In experiments on Sb (R-3m), the volume is 29.96 Å³/atom (4 K, diffraction). We ran GGA-PBE on elemental antimony (Sb) (space group No. 123) and found that its cell volume per atom is 30.0 Å³ per atom.